Simulation summary

formula; symmetry; case; method; remark; volume [Å³ per atom]; measured
Zr3As4; I-43d; -; HSE06; -; 19.2; -
SrAg2PbCl6; R-3; at 3 GPa; r2SCAN+rVV10; -; 25.4; -
tricesium hexafluoroscandate (Cs₃ScF₆); I4/m; -; PBEsol; -; 21.4; -
WMo₂Cr; F4̄3m; -0.75% (001) biaxial strain; MACE-MPA-0 (machine-learned potential); -; 14.7; -
PdPt₂TeS₅; Cm; -; LDA; -; 18.2; -
TaRuFeZn; F4̄3m; -; HSE06; doubtful; 14.4; -
HfPtSi; P63mc; -; optB88-vdW; -; 17.1; HfPtSi (Pnma): volume = 15.91 Å³/atom (diffraction)
Ge₃Si₃C₂; Pmm2; pressure: 4.5 GPa; PBEsol; -; 15.2; -
Ti₂GaS; R3m; -; HSEsol; -; 15.5; -
NaLiSn₂Cl₆; R3; -; HSE06; -; 29.2; -
ScInTe₃; P2₁/m; -; r²SCAN; -; 34.7; -
zinc-blende gallium monoarsenide; -; +3.6% [111] uniaxial strain; HSE06; -; 23.4; unstrained GaAs (F-43m): volume = 22.59 Å³/atom (diffraction)
Zr₅TiSn₂; I4/mmm; -; PBEsol; -; 20.8; -
rock-salt hafnium(III) nitride; Fm3̄m; +0.8% [111] uniaxial strain; optB88-vdW; -; 11.6; unstrained HfN (Fm-3m): volume = 11.53 Å³/atom (diffraction)
Sc₃Ru₂Au; P4/mmm; -; r²SCAN; -; 17.2; -
CdSnS2; P4/mmm; -; PBEsol; -; 21.4; -
C₄F₁₂P₂; P1̄; -; PET-MAD-S 1.6+D3(BJ) (machine-learned potential); -; 13.2; -
LaLuCu2O2Se2; P4mm; -; PBEsol; -; 16.4; -
CaLa2Ga3; P4/mmm; -1.2% uniaxial strain along [001]; HSE06; -; 26.2; -
Ti₄CrC₄; I4/m; -; r²SCAN; -; 11.0; -
CdI2-type palladium ditelluride; -; -; BEEF-vdW; -; 26.1; volume = 23.90 Å³/atom (113 K, diffraction)
GaAlSb2; R3m; -; PET-OMat-S (machine-learned potential); -; 30.1; -
HfNbPtS₆; P3m1; -; r2SCAN+rVV10; -; 20.3; -
InGa4AlN6; P3m1; -; PBEsol; -; 11.9; -
In₂PbGeTe₂; Cm; -; LDA; -; 33.1; -
Cu₂MnTiS₂Se₂; Fmm2; -; PET-OMat-S+D3(BJ) (machine-learned potential); not the ground state; 20.1; -
Pd2LiSn; Fm-3m; -; PBEsol; -; 15.3; volume = 15.36 Å³/atom (diffraction)
BaBi2S6; P-31m; -; LDA; -; 28.4; -
PdAl2; Fm-3m; -; LDA; -; 16.6; -
Hf3Ru2Ga; P4/mmm; -; HSE06; -; 17.4; -
YRu₂Ga₂C; P4/mmm; -; SevenNet-0 (machine-learned potential); -; 15.7; -
infinite-layer LaNiO₂; -; -0.8% (001) biaxial strain; PET-OMat-S (machine-learned potential); -; 13.3; -